r²SCAN+U gives orthorhombic CuInO₃ in Pnma a formation energy from the elements of -1.19 eV atom⁻¹. r²SCAN gives triclinic Y₂MoO₅ in P-1 a formation energy from the elements of -3.22 eV atom⁻¹. r²SCAN+U gives Mg2V2(PO4)2(OH)F in P-1 a formation energy from the elements of -2.60 eV atom⁻¹. r²SCAN gives orthorhombic Y₅Ge in Pnma a formation energy from the elements of -0.35 eV atom⁻¹. r²SCAN+rVV10 gives tetragonal CrP₂N₅ in P4/nmm a formation energy from the elements of -0.34 eV atom⁻¹. r²SCAN predicts that monoclinic MgInSiN₃ in P2₁ has a formation energy from the elements of -0.92 eV atom⁻¹. r²SCAN predicts that hexagonal Mn₃MoN₄ in P6₃/mmc has a formation energy from the elements of -0.61 eV atom⁻¹. r²SCAN gives Ag2HfTiO5 in Cmm2 a formation energy from the elements of -2.36 eV atom⁻¹. r²SCAN+rVV10 gives hexagonal NbP in P-6m2 (treated as non-magnetic) a formation energy from the elements of -1.11 eV atom⁻¹. r²SCAN+rVV10 gives trigonal SrSnGe in P-3m1 a formation energy from the elements of -0.60 eV atom⁻¹. r²SCAN gives YMn3C in Pm-3m a formation energy from the elements of 0.05 eV atom⁻¹. r²SCAN+U gives cubic ZrV₂O₄ in Fd-3m a formation energy from the elements of -2.77 eV atom⁻¹. r²SCAN+U predicts that orthorhombic SrY₂NiO₅ in Pbcm has a formation energy from the elements of -3.04 eV atom⁻¹. r²SCAN+U gives orthorhombic Rb₃LiMn₂ScF₁₁ in Fmmm a formation energy from the elements of -3.30 eV atom⁻¹. r²SCAN+rVV10 predicts that triclinic PON in P-1 (treated as non-magnetic) has a formation energy from the elements of -1.27 eV atom⁻¹. As measured, PON (alloy, I-42d) has a formation enthalpy of -371.7 kJ/mol, or -1.284 eV/atom (298 K, high-temperature solution calorimetry in sodium molybdate melt). r²SCAN predicts that tetragonal Ti₂PdAu₃In₂ in P-4m2 has a formation energy from the elements of -0.42 eV atom⁻¹. r²SCAN+U predicts that monoclinic PtAu₂CrO₆ in P2 has a formation energy from the elements of -0.89 eV atom⁻¹. r²SCAN+rVV10 gives In2SnO4 in P21/c a formation energy from the elements of -1.74 eV atom⁻¹. r²SCAN predicts that antifluorite Rh₂P has a formation energy from the elements of -0.84 eV atom⁻¹. r²SCAN predicts that monoclinic NdPO₄ in P2₁/c has a formation energy from the elements of -3.27 eV atom⁻¹. Measurements on it find a formation enthalpy of -1965 kJ/mol (monazite, powder, 298.15 K, high temperature drop solution calorimetry). r²SCAN+U predicts that monoclinic La₂NiO₅ in P2₁/c has a formation energy from the elements of -2.70 eV atom⁻¹. r²SCAN gives Ni4Mo11N16 in P3m1 a formation energy from the elements of -0.43 eV atom⁻¹. r²SCAN gives zinc blende Sn₀.₅Si₀.₅ (treated as non-magnetic) a formation energy from the elements of 0.15 eV atom⁻¹. r²SCAN+rVV10 gives orthorhombic BiCuTiO₄ in Cmme a formation energy from the elements of -1.97 eV atom⁻¹. r²SCAN predicts that triclinic CaPb(CO₃)₂ in P-1 has a formation energy from the elements of -1.96 eV atom⁻¹. r²SCAN+rVV10 gives tetragonal AsTeO₄Br in I4/mmm a formation energy from the elements of -1.00 eV atom⁻¹. r²SCAN+U predicts that TiRuO4 in Cc has a formation energy from the elements of -2.26 eV atom⁻¹. r²SCAN gives rhombohedral ordered In₀.₅Ga₁.₅O₃ in R3 a formation energy from the elements of -1.99 eV atom⁻¹. r²SCAN predicts that BaHfSnTe5 in P-1 has a formation energy from the elements of -0.92 eV atom⁻¹. r²SCAN+rVV10 predicts that monoclinic Y₂C₃Sb in P2₁/c has a formation energy from the elements of -0.59 eV atom⁻¹. r²SCAN+rVV10 predicts that cubic Fe₂NbIn in Fm-3m has a formation energy from the elements of 0.02 eV atom⁻¹. r²SCAN+rVV10 predicts that tetragonal La₂ZnNiS₅ in I4/mmm has a formation energy from the elements of -1.50 eV atom⁻¹.